Computed values

* CoPt3Si4 (Pm): GGA-PBE lowest q = 0 optical phonon frequency ν_opt (minus sign if imaginary) 58.84 cm-1
* CdSe (cadmium selenide), 2D sheet: HSE (remark: doubtful) valence band maximum below the vacuum level 6.57 eV
* Zn2ScAl3O8 (R-3m, rhombohedral): GGA-PBEsol cell volume per atom 10.0 Å³/atom
* Sr3GdMn4O12 (Pm): PBE+U largest on-site spin moment 6.860 μ_B
* NiZnSe2 (R-3m, rhombohedral), -1.6% biaxial strain in the (0001) plane: GGA-PBE cell volume per atom 17.1 Å³/atom
* CdTe (Fm-3m), on the lattice of SnTe: GGA-PBEsol incompressibility 26 GPa; vs expt.: CdTe (6-coordinate, Fm-3m): bulk modulus 68.7 GPa (high-pressure phase)
* rock-salt aluminum nitride: GGA-PBEsol arithmetic mean of the Voigt and Reuss shear moduli 227.2 GPa, Hill-averaged Young's modulus 529.0 GPa, elastic stiffness c11 453.2 GPa, elastic stiffness c12 167.2 GPa, elastic stiffness c44 310.0 GPa; vs expt.: AlN (P63mc): shear modulus 130 GPa (polycrystal, ultrasonic), Young's modulus 340 GPa
* Ta5Pt3Si8 (Pm, monoclinic), +0.75% biaxial strain in the (001) plane: GGA-PBEsol cell volume per atom 15.0 Å³/atom
* CoPd2Ni (P4/mmm, tetragonal): RPBE DOS within ~0.2 eV of EF 1.583 states/eV per atom, spin polarization near EF -83.37 %, largest on-site spin moment 2.027 μ_B
* In3GaSb4 (P-43m, cubic): GGA-PBE incompressibility 39 GPa
* AgAlMo2O8 (P2), -3% biaxial strain in the (001) plane: HSE06@PBE calculated smallest valence-to-conduction band gap at the same k-point 2.451 eV
* Ge2SeTe (R-3m, rhombohedral): GGA-PBE (remark: doubtful: the gap is so narrow that the bands may be crossed or inverted) calculated smallest valence-to-conduction band gap at the same k-point 0.139 eV
* Ca2Zr2Se3Te3 (Amm2, orthorhombic): GGA-PBEsol DOS within ~0.2 eV of EF 0.193 states/eV per atom
* Fe2O3 (ferric oxide) (R-3c, rhombohedral), +1.5% biaxial strain in the (10-10) plane: GGA-PBEsol cell volume per atom 8.5 Å³/atom; vs expt.: unstrained Fe2O3 (C2/c): volume 10.07 Å³/atom (293 K, diffraction)
* MgZnO2 (R3m, rhombohedral): r²SCAN+D3(BJ)-ATM me* 0.28 m_e
* Sr3ScMnO6 (C2/c, monoclinic): r²SCAN largest on-site spin moment 3.660 μ_B
* Sr2TiRuO6 (I4/m), +2.4% biaxial strain in the (001) plane, other dimensions held: rev-vdW-DF2 DOS within ~0.2 eV of EF 0.280 states/eV per atom, spin polarization near EF -69.85 %, largest on-site spin moment 1.379 μ_B
* TiPdSi (F222, orthorhombic): GGA-PBE cell volume per atom 15.3 Å³/atom
* BaLi2SnSe4 (I-42m, tetragonal): PET-OMat-S (machine-learned potential) arithmetic mean of the Voigt and Reuss shear moduli 14.48 GPa, Hill-averaged Young's modulus 37.43 GPa, Poisson's ratio (Voigt–Reuss–Hill average) 0.292, longitudinal sound speed in the polycrystalline material 3.367 km s⁻¹, S-wave velocity of the polycrystalline material 1.824 km s⁻¹, Debye temperature ΘD from the average sound velocity 199.7 K
* ScAlN2 (R-3m): r²SCANh calculated smallest valence-to-conduction band gap at the same k-point 3.801 eV
* TiSiO4 (titanium orthosilicate) (F-43m, cubic), started as F-43m: r²SCANh calculated band gap Eg 5.49 eV
* NaHg3 (Pm-3m, cubic): PET-MAD-S 1.6 (machine-learned potential) formation energy from the elements -0.19 eV atom⁻¹
* Cu2CrGeO5 (P4/nmm, tetragonal): PBE+U lattice parameter a 6.987 Å, c 4.185 Å
* PtCoNiSi6 (Imm2): GGA-PBEsol DOS within ~0.2 eV of EF 0.165 states/eV per atom
* AlGa3N4 (Cm), Cm order with 42% unlike pairs: GFN1-xTB (tight binding) cell volume per atom 12.8 Å³/atom
* Ni4InGaSn2 (Pmmm, orthorhombic): PET-OMat-S (machine-learned potential) cell volume per atom 15.2 Å³/atom
* In2AlAs3 (I-4m2, tetragonal): DFT-LDA formation energy from the elements -0.29 eV atom⁻¹
* Ga4AlSb5 (I-4, tetragonal): PET-OMat-S (machine-learned potential) arithmetic mean of the Voigt and Reuss shear moduli 30.06 GPa, Hill-averaged Young's modulus 74.25 GPa, elastic stiffness c11 80.96 GPa, elastic stiffness c12 26.47 GPa, elastic stiffness c13 32.56 GPa, elastic stiffness c33 75.09 GPa
* InAlSe3 (R32, rhombohedral): PBE+D3(BJ) calculated band gap Eg 0.16 eV
* double perovskite Ba2CdOsO6: GGA-PBE DOS within ~0.2 eV of EF 0.502 states/eV per atom, spin polarization near EF 98.98 %, largest on-site spin moment 0.853 μ_B
* HfMoS4 (Pm): DFT-LDA (remark: doubtful: it includes the strain energy of another functional's geometry) formation energy from the elements -1.19 eV atom⁻¹
* L12 titanium trialuminide: SevenNet-0 (machine-learned potential) cell volume per atom 15.8 Å³/atom